DFT results

Sc3Ni9In4 in Pm-3m
functional: r²SCAN
mass density: 8.05 g/cm3
energy relative to the most stable decomposition products: 74 meV/atom
cohesion energy: 4.31 eV atom⁻¹
N(EF): 0.63 per eV per atom

Li3Zr4As5 in P-3m1
functional: r²SCAN
calculated bandgap: 0.00 eV

CoO2 in I-42d
functional: r2SCAN+U
largest local moment: 2.80 Bohr magnetons
net magnetization: 0.00 T
ferromagnetic stabilization energy relative to the lowest competing magnetic order: -657 meV per magnetic atom

LiFeO3 in R3c
functional: r2SCAN+U
magnetization M: 0.60 Bohr magnetons per atom

Bi4O5Se in Cmme
functional: r2SCAN+rVV10
mean atomic volume: 18.0 Å3/atom

TmMn6GaGe5 in Cm
functional: r²SCAN
remark: 4f moments left out
largest local moment: 3.26 Bohr magnetons
net magnetization: 0.00 T
magnitude of the spin polarization at the Fermi level: 0.0 %
ferromagnetic stabilization energy relative to the lowest competing magnetic order: -24 meV per magnetic atom

CrB2 in R-3m
functional: r²SCAN
largest local moment: 0.25 Bohr magnetons
net magnetization: 0.00 T
magnitude of the spin polarization at the Fermi level: 0.0 %
ferromagnetic stabilization energy relative to the lowest competing magnetic order: -1 meV per magnetic atom
measured: CrB2 (hexagonal C32 (AlB2-type), P6/mmm): ordered moment = 0.5 μB (single crystal, for Cr, neutron scattering)

HgTh2N2S2 in C2/m
functional: r2SCAN+rVV10
mean atomic volume: 20.4 Å3/atom

Mg3V2O5 in R3m
functional: r2SCAN+U
largest local moment: 2.20 Bohr magnetons
net magnetization: 0.00 T
ferromagnetic stabilization energy relative to the lowest competing magnetic order: -288 meV per magnetic atom

CsCuVSe3 in Cmc21
functional: r²SCAN
mass density: 5.08 g/cm3
cohesion energy: 3.72 eV atom⁻¹

BaNd2ZnS5 in I4/mcm
functional: r²SCAN
mean atomic volume: 23.6 Å3/atom
measured: volume = 23.24 Å³/atom (diffraction)

Cs3Sb in P63/mmc
functional: PBE
magnetization M: 0.00 Bohr magnetons per atom

NaO3 in Imm2
functional: PBEsol
mean atomic volume: 13.5 Å3/atom
measured: volume = 13.33 Å³/atom (diffraction)

KNaThF6 in P-3
functional: r²SCAN
magnetization M: 0.00 Bohr magnetons per atom

ScBr3 in P63/mmc
functional: r2SCAN+D4
mean atomic volume: 35.9 Å3/atom

Na2OsTaO6 in C2/m
functional: r2SCAN+rVV10
mean atomic volume: 11.3 Å3/atom